First-principles data

## CaSc2Sn2 (space group P4mm, No. 99), 6 GPa
MS2 results
remark: doubtful: so small a gap may close between the k-points
computed energy band gap: 0.05 eV

## MnP-type PtSi, -1.2% equibiaxial strain in (001)
GGA-PBE results
computed energy band gap: 0.00 eV
experiment: unstrained PtSi (B31, Pnma): band gap = 0 eV (a metal, no gap)

## Sn2CO2 (space group I-4m2, No. 119), 3 GPa
HSE results
computed energy band gap: 1.49 eV

## RbInBr4 (space group P21/c)
HSE06@PBE results
computed energy band gap: 2.96 eV

## AuCo9In2 (space group Cmmm, No. 65), 6 GPa
GGA-PBE results
computed energy band gap: 0.00 eV

## SiGeP2O (space group P21, No. 4), +1.5% equibiaxial strain in (010)
HSE06@PBE results
computed energy band gap: 2.10 eV

## InAlGa2As2Bi2 (space group Pm), on the lattice of InAlGa2As2Sb2
r²SCAN results
computed energy band gap: 0.00 eV

## ZrSiO4 (space group P-6m2, No. 187)
r²SCAN results
computed energy band gap: 5.36 eV
experiment: ZrSiO4 (I41/amd): band gap = 7.1 eV (estimate from synchrotron-excited luminescence spectra)

## Sc2GaAlO6 (space group P-6m2, No. 187), -2.4% equibiaxial strain in (11-20)
GGA-PBE results
computed energy band gap: 3.43 eV

## MgZnSi2O6 (space group Cm, No. 8)
HSE06@PBE results
computed energy band gap: 3.76 eV

## Cs2Pb2Br3I3 (space group Pmmm, No. 47), 2 GPa
r²SCAN results
computed energy band gap: 1.29 eV
experiment: Cs2Pb2Br3I3 (alloy, Pnma): band gap = 2.17 eV (film, 295 K, optical absorption)

## InGaAsSb (space group R3m, No. 160), (0001)-plane biaxial strain: +3.6%, cell clamped out of plane
GGA-PBE results
computed energy band gap: 0.00 eV

## InGa3P4 (space group R3m)
HSE results
computed energy band gap: 1.97 eV

## orthorhombic GeS (space group Pnma, No. 62)
HSE03 results
computed energy band gap: 1.51 eV
experiment: band gap = 1.59 eV (single crystal, room-temperature absorption)

## NiTi (space group P21/m, No. 11), -4.5% equibiaxial strain in (010)
GGA-PBE results
computed energy band gap: 0.00 eV
experiment: unstrained NiTi (martensite, P21/m): band gap = 0 eV (metallic, no gap)

## Sb2Te3, sheet, +1% biaxial strain in its plane
PBE+D3(BJ) results
computed energy band gap: 0.68 eV

## SnSi5 (space group Imm2, No. 44), 1 GPa
GW (G0W0@PBE) results
computed energy band gap: 0.78 eV

## Nb2Ge3C5 (space group R3m)
GGA-PBEsol results
computed energy band gap: 0.00 eV

## InGaS2 (space group P-6m2, No. 187)
GW (G0W0@PBE) results
computed energy band gap: 1.94 eV

## AlB2N2P (space group Cm, No. 8)
r²SCAN results
computed energy band gap: 0.89 eV

## In4TeSeS2, ultrathin sheet
HSE06@PBE results
computed energy band gap: 1.87 eV

## InAl2N2As (space group I-4m2), on the lattice of GaAl2N2As
LDA results
computed energy band gap: 0.00 eV

## InGaAlAs3 (space group P3m1)
HSE results
computed energy band gap: 0.78 eV

## Lu2Ru3Si5 (space group Ibam, No. 72)
r²SCAN results
computed energy band gap: 0.00 eV

## Sc2InGaS6 (space group P-6m2)
SCAN results
computed energy band gap: 0.59 eV

## rock-salt YBi (space group Fm-3m, No. 225)
HSE results
computed energy band gap: 0.00 eV
experiment: band gap = 0 eV (metallic, no gap)

## RuNiGeSi (space group Pmn21, No. 31), uniaxially strained by -1% along [100]
r²SCAN results
computed energy band gap: 0.00 eV

## HfSSe, ultrathin sheet
GGA-PBE results
computed energy band gap: 0.84 eV

## Hg2Zn3S4Se (space group R3m, No. 160), keeping the Cd2Zn3S4Se lattice
GGA-PBEsol results
computed energy band gap: 0.33 eV

## InGa2PAs2 (space group Imm2), -2% biaxial strain in the (001) plane
GGA-PBEsol results
computed energy band gap: 0.34 eV

## demicheleite-(I) (BiSI) (space group Pnma, No. 62), -4.5% strain along the [100] axis, no transverse cell relaxation
HSE06@PBE results
computed energy band gap: 2.43 eV
experiment: unstrained BiSI (Pnma): band gap = 1.59 eV

## CdZnSSe (space group P3m1, No. 156), -3% equibiaxial strain in (0001)
HSE06@PBE results
computed energy band gap: 1.13 eV
experiment: Cd0.5Zn0.5S0.5Se0.5 (wurtzite, P63mc): band gap = 2.45 eV (film, 300 K, optical transmission)